DFT results

LiPSe2 (Cc) / PET-OMAD-S+D3(BJ) (machine-learned potential) / volume 18.3 Å³ per atom
SnZrBa2O6 (Fm-3m), keeping the Ba2TiSnO6 lattice / PBE0 / calculated band gap 7.00 eV; vs measured: unstrained BaZr0.5Sn0.5O3 (alloy, Pm-3m): band gap = 4.2 eV (UV-vis diffuse reflectance at room temperature)